DFT results

At the PET-OMat-S (machine-learned potential) level, trigonal Cd2Zn2SeSTe2 [P3m1, trigonal] shows an elastic constant C44 of 14.75 GPa.

At the EAM (force field) level, TiAgPt<sub>2</sub> [P4/mmm, No. 123] shows an elastic constant C44 of 65.27 GPa, a Poisson's ratio (Hill average) of 0.388, a longitudinal speed of sound in a polycrystal of 4.102 km/s, a transverse speed of sound in a polycrystal of 1.757 km/s and an elastic Debye temperature of 235.9 K.

At the PET-MAD-S 1.6 (machine-learned potential) level, Hf<sub>3</sub>TaNb<sub>2</sub>C<sub>6</sub> [P-3m1, No. 164] shows an elastic constant C44 of 204.0 GPa.

According to CHGNet 0.3.0 (machine-learned potential), CaFeO2 [P4/mmm] (on the lattice of CaCuO2) has an elastic constant C44 of 20.48 GPa, a Poisson's ratio (Hill average) of 0.358, a longitudinal speed of sound in a polycrystal of 6.664 km/s, a transverse speed of sound in a polycrystal of 3.137 km/s and an elastic Debye temperature of 459.0 K.

At the GGA-PBEsol level, Pb<sub>2</sub>SeTe [P4/mmm, No. 123] (at 1.5 GPa) shows an elastic constant C44 of 14.76 GPa, a Poisson's ratio (Hill average) of 0.273, a longitudinal speed of sound in a polycrystal of 3.322 km/s, a transverse speed of sound in a polycrystal of 1.855 km/s and an elastic Debye temperature of 197.6 K.

Experimentally, ZrN (Fm-3m) has a C44 of 138 GPa (rock salt), a Poisson's ratio of 0.25 and a Debye temperature of 515 K (B1, calorimetric, computed per mole of metal atoms, not per mole of all atoms, low-temperature specific heat). According to GGA-PBE, rock-salt ZrN [Fm-3m] has an elastic constant C44 of 119.0 GPa, a Poisson's ratio (Hill average) of 0.253, a longitudinal speed of sound in a polycrystal of 7.931 km/s, a transverse speed of sound in a polycrystal of 4.563 km/s and an elastic Debye temperature of 657.0 K.

At the PET-MAD-S 1.6 (machine-learned potential) level, Mg<sub>2</sub>Cd<sub>2</sub>SeTe<sub>3</sub> [R3m, No. 160] shows an elastic constant C44 of 11.38 GPa, a Poisson's ratio (Hill average) of 0.347, a longitudinal speed of sound in a polycrystal of 3.464 km/s, a transverse speed of sound in a polycrystal of 1.677 km/s and an elastic Debye temperature of 175.5 K.

At the SevenNet-l3i5 (machine-learned potential) level, WMoAl<sub>10</sub> [P312, No. 149] shows an elastic constant C44 of 36.52 GPa.

At the SevenNet-0 (machine-learned potential) level, TaSiC<sub>2</sub> [P6<sub>3</sub>mc, No. 186] (remark: doubtful: it relaxed to a cell whose proportions differ from the given one's by over 8%) shows an elastic constant C44 of 71.37 GPa.

At the MACE-MPA-0 (machine-learned potential) level, MnZnTe<sub>2</sub> [R-3m, No. 166] shows an elastic constant C44 of 25.53 GPa, a Poisson's ratio (Hill average) of 0.293, a longitudinal speed of sound in a polycrystal of 3.555 km/s, a transverse speed of sound in a polycrystal of 1.924 km/s and an elastic Debye temperature of 220.9 K.

At the DFT-LDA level, MgAgP [P-62m, No. 189] shows an elastic constant C44 of 17.45 GPa.

According to PET-MAD-S 1.6 (machine-learned potential), CsTlF<sub>2</sub> [P4/mmm, No. 123] has an elastic constant C44 of 8.67 GPa, a Poisson's ratio (Hill average) of 0.326, a longitudinal speed of sound in a polycrystal of 2.691 km/s, a transverse speed of sound in a polycrystal of 1.367 km/s and an elastic Debye temperature of 156.9 K.

At the PET-OMat-S (machine-learned potential) level, Nb<sub>3</sub>V<sub>2</sub>CN<sub>4</sub> [R-3m, No. 166] shows an elastic constant C44 of 114.7 GPa, a Poisson's ratio (Hill average) of 0.345, a longitudinal speed of sound in a polycrystal of 7.423 km/s, a transverse speed of sound in a polycrystal of 3.610 km/s and an elastic Debye temperature of 556.4 K.

At the PET-OMAD-S (machine-learned potential) level, TiMoN2 [P-3m1] shows an elastic constant C44 of 209.6 GPa, a Poisson's ratio (Hill average) of 0.244, a longitudinal speed of sound in a polycrystal of 8.652 km/s, a transverse speed of sound in a polycrystal of 5.035 km/s and an elastic Debye temperature of 782.1 K.

As measured, VN (Fm-3m) has a Debye temperature of 420 K (B1, calorimetric, computed per mole of metal atoms, not per mole of all atoms, low-temperature specific heat). As measured, VN (Fm-3m) has a Poisson's ratio of 0.256 (film, VRH average of measured elastic constants). As measured, VN (cubic, Fm-3m) has a C44 of 132 GPa (epitaxial single-crystal film on MgO(001), 2.6 um thick, SAW velocity directional variation). At the rSCAN level, rock-salt VN [Fm-3m, No. 225] shows an elastic constant C44 of 140.0 GPa, a Poisson's ratio (Hill average) of 0.281, a longitudinal speed of sound in a polycrystal of 9.601 km/s, a transverse speed of sound in a polycrystal of 5.300 km/s and an elastic Debye temperature of 858.3 K.

At the PET-OMat-S (machine-learned potential) level, InGaAlN<sub>3</sub> [P3m1, No. 156] shows an elastic constant C44 of 72.23 GPa.